{"compound": "GaAlN₂", "space_group": "Cm", "system": "(010) face, 7.9 Å slab", "method": "PBE0@PBE", "calculated band gap [eV]": 4.08}
{"compound": "InAlS₂O", "space_group": "C2", "method": "WC", "remark": "doubtful: it includes the strain energy of another functional's geometry", "formation energy [eV per atom]": -1.32}
{"compound": "Pb₄CdSTe₄", "space_group": "R3m", "system": "(112̄0) face, 4.4 Å slab", "method": "SCAN", "ionization energy [eV]": 5.03}
{"compound": "lithium tungstate", "space_group": "Fd3̄m", "system": "vanadium on the tungsten site, substitution level 1/4", "method": "DFT-PBEsol", "lattice constant a [Å]": 8.383, "mean distance from the doped site to its 4 nearest neighbours [Å]": 1.721, "change in volume per atom [%]": -1.920}
{"compound": "In₂CO", "space_group": "P6̄m2", "system": "arsenic on the carbon site (As_C), substitution level 1/8", "method": "revPBE+D3(BJ)", "density of states within about 0.4 eV of the Fermi level [states/eV per atom]": 0.065}
{"compound": "Mg₂PCl", "space_group": "P3m1", "system": "neutral chlorine-site vacancy (V_Cl), supercell size: 36 atoms", "method": "PBE+D3", "remark": "doubtful: a missing or small moment may come from starting with too little spin, or none", "net spin moment of the cell [μB]": 0.000, "largest spin moment on one atom [μB]": 0.000}
{"compound": "GeTiO₃", "space_group": "R3̄", "system": "freestanding sheet, 1-layer slab", "method": "DFT-HSE06", "ionization energy [eV]": 6.35}
{"compound": "Ni₂GeSi", "space_group": "Pmc2₁", "system": "(010) face, 5.7 Å slab", "method": "DFT-PBEsol", "work function [eV]": 4.49}
{"compound": "clausthalite (lead selenide)", "system": "(110) face, 4.4 Å slab", "observed": "PbSe (Fm-3m): electron affinity = 4.2 eV", "method": "DFT-PBE", "electron affinity [eV]": 3.26}
{"compound": "ZrTaC2", "space_group": "P4/mmm", "system": "(110) surface, 4.6 Å film", "method": "DFT-PBEsol", "calculated band gap [eV]": 0.00}
{"compound": "tantalum disulfide", "space_group": "R3̄m", "system": "freestanding sheet, 1-layer slab", "method": "r2SCAN+D3(BJ)", "density of states within about 0.2 eV of the Fermi level [states/eV per atom]": 0.520}
{"compound": "Y₂BiO₂", "space_group": "I4/mmm", "system": "neutral carbon interstitial defect (Cᵢ), -0.75% biaxial epitaxial strain on (001) (ordered-phase indexing), 25-atom simulation cell", "method": "DFT-PBEsol", "largest shift of a host atom [Å]": 0.326}
{"compound": "In3AlAs4", "space_group": "Cm", "method": "PBE+D3(BJ)", "volume [Å³ per atom]": 27.2}
{"compound": "Ga₂BSbAs₂", "space_group": "P3m1", "system": "(112̄0) face, 7.8 Å slab", "method": "DFT-PBEsol", "ionization energy [eV]": 4.89}
{"compound": "rocksalt scandium nitride", "space_group": "Fm3̄m", "method": "DFT-PBE", "density of states within about 0.2 eV of the Fermi level [states/eV per atom]": 0.023}
{"compound": "MoNi", "space_group": "P4/mmm", "system": "(110) face, 9.2 Å slab", "method": "DFT-PBEsol", "work function [eV]": 4.36}
{"compound": "AuCuIn8", "space_group": "C222", "system": "(010) surface, 6.0 Å film", "method": "PET-MAD-S 1.6 (machine-learned potential)", "surface energy [J/m²]": 0.50}
{"compound": "ScBi₂FeO₆", "space_group": "R3", "method": "DFT-PBE", "largest spin moment on one atom [μB]": 4.138}
{"compound": "nitratine (sodium nitrate)", "space_group": "R3̄c", "system": "fluorine on the oxygen site (F_O), with 16.7% fluorine", "method": "HSE06@PBE", "calculated gap between filled and empty levels [eV]": 2.768, "net spin moment of the cell [μB]": 1, "largest spin moment on one atom [μB]": 0.189}
{"compound": "silicon", "space_group": "C2/m", "system": "(001) face, H-terminated 17.4 Å slab", "method": "DFT-PBE", "ionization energy [eV]": 4.88}
{"compound": "Tl₂WCl₆", "space_group": "Fm3̄m", "system": "neutral tungsten-site vacancy (V_W), supercell size: 36 atoms", "method": "DFT-PBE", "mean outward shift of the defect site's first shell of neighbours [Å]": 0.354, "largest shift of a host atom [Å]": 0.765}
{"compound": "L10 iron platinum", "space_group": "P4/mmm", "system": "(110) face, 11.4 Å slab", "method": "DFT-PBEsol", "work function [eV]": 5.03}
{"compound": "In5P3As2", "space_group": "Cm", "system": "neutral P vacancy (site 1 of 2), 30-atom cell", "observed": "In5P3As2 (alloy, F-43m): band gap = 0.93 eV (film, 4 K, photoluminescence)", "method": "DFT-HSE06", "calculated widest gap near the Fermi level [eV]": 0.368, "calculated gap between filled and empty levels [eV]": 0.000}
{"compound": "NbWCN", "space_group": "Pmm2", "system": "hafnium on the tungsten site (Hf_W), at a (010) biaxial strain of -4.5% (ordered structure's axes), site fraction 1/8", "method": "DFT-PBE", "remark": "doubtful: it includes the strain energy of another functional's geometry", "substitution energy [eV]": -0.85}